crystal	symmetry	system	method	remark	result	observed
monoclinic Ga₃AlBi₃As	Pm	at the lattice parameters of Ga₃AlSb₃As	PBEsol	without LO-TO splitting	highest zone-center phonon frequency 353 cm-1	-
orthorhombic Ag<sub>2</sub>O<sub>3</sub>	#43	-	r2SCAN	-	lattice constant a 10.49 Å; lattice constant b 12.90 Å; lattice constant c 3.695 Å; density 7.002 g/cm³; mean distance to the nearest neighbour 1.982 Å	a = 10.49, b = 12.869, c = 3.664 Å (diffraction, on the paper's own axes), density = 7.084 g/cm³
trigonal KMgSbCl<sub>6</sub>	#149	-	B3PW91	-	theoretical band gap 4.69 eV	-
tetragonal TiTaMoRu	#99	-	SevenNet-l3i5 (machine-learned potential)	-	volume 15.8 Å³/atom	-
rhombohedral In<sub>5</sub>N<sub>4</sub>P	#160	under uniaxial strain of -1.5% in the [0001] direction	r2SCAN+D4	-	volume 17.1 Å³/atom	-
monoclinic C<sub>6</sub>N<sub>4</sub>	#14	at a pressure of 1.5 GPa	HSE06+D3(BJ)	without LO-TO splitting	highest zone-center phonon frequency 2399 cm-1	-
Nb4WCN4	P-6m2	-	rev-vdW-DF2	-	density of states within about 0.2 eV of the Fermi level 0.257 states/eV per atom	-
monoclinic AuAsTe<sub>4</sub>	#12	at a pressure of 4.5 GPa	r2SCAN	-	longest distance from Te to its first shell of neighbours 3.202 Å; change in volume -5.824 %	-